Calculated properties

At the r²SCAN level, orthorhombic Ga2Se3 (space group Imm2) shows a volume per atom of 25.3 Å³ per atom. Experimentally, Ga2Se3 (Cc) has a volume of 24.56 Å³/atom (diffraction).